1. rhombohedral ordered Cd$_{0.75}$Hg$_{0.25}$SbAs (R3m), +3% biaxial strain in the (0001) plane: DFT-PBEsol average volume per atom 25.4 Å3/atom
2. triclinic CoSnCl$_{5}$F (P1), at 0.5 GPa: HISS largest single-site spin moment (m$_{max}$) 2.713 Bohr magnetons
3. orthorhombic GaAl$_{2}$NP$_{2}$ (Imm2), at 1.5 GPa: PBEsol+D3(BJ) calculated VBM–CBM gap 0.43 eV
4. orthorhombic RaBe$_{2}$AsP (Cmcm): PET-MAD-S 1.6 (machine-learned potential) shear sound speed (polycrystalline) 2.531 km/s, θ$_{D}$ from the mean sound velocity 306.7 K
5. Sc2Sb (P4/nmm): BEEF-vdW heat of formation -0.74 eV per atom
6. tetragonal ordered CsBaAs$_{0.5}$Sb$_{0.5}$ (P4mm), at 2 GPa: DFT-HSE06 calculated VBM–CBM gap 1.73 eV
7. rhombohedral Na$_{2}$HfSO$_{6}$ (R$\bar{3}$): MACE-MPA-0 (machine-learned potential) lowest q = 0 optical phonon frequency ν$_{opt}$ (minus sign if imaginary) 45.43 1/cm
8. rhombohedral KBiSe$_{2}$ (R3m), at 3 GPa: DFT-HSE06 calculated E$_{g}$ (direct) 2.047 eV; vs measured: KBiSe2 (alloy, Fm-3m) at ambient pressure: band gap 0.84 eV (diffuse reflectance)
9. tetragonal Ta$_{3}$CuZn$_{2}$ (P4/mmm): DFT-PBEsol average volume per atom 15.1 Å3/atom
10. monoclinic GaSbSeTe$_{2}$ (C2/m): HSE06+D3(BJ) (remark: doubtful: it relaxed to a cell whose proportions differ from the given one's by over 8%) average volume per atom 27.7 Å3/atom
11. monoclinic Na$_{2}$Pb$_{2}$S$_{3}$ (C2/m): LC-ωPBE calculated VBM–CBM gap 6.09 eV
12. rhombohedral ordered Mg$_{0.6}$Zn$_{0.4}$S (R$\bar{3}$m): DFT-PBEsol (remark: without LO-TO splitting) highest optical phonon frequency at Γ 388 1/cm
13. tetragonal La$_{2}$RuAgC (P4/mmm): SevenNet-0 (machine-learned potential) lowest q = 0 optical phonon frequency ν$_{opt}$ (minus sign if imaginary) -47.97 1/cm
14. orthorhombic B$_{4}$P$_{2}$AsSb (Amm2): M11-L calculated VBM–CBM gap 0.88 eV
15. triclinic MnIn$_{2}$S$_{2}$Se$_{2}$ (P1), on the lattice of MnGa2S2Se2: M08-HX largest single-site spin moment (m$_{max}$) 4.461 Bohr magnetons
16. monoclinic ZnPb$_{3}$Sn$_{2}$Te$_{6}$ (C2/m): DFT-r2SCAN average volume per atom 32.3 Å3/atom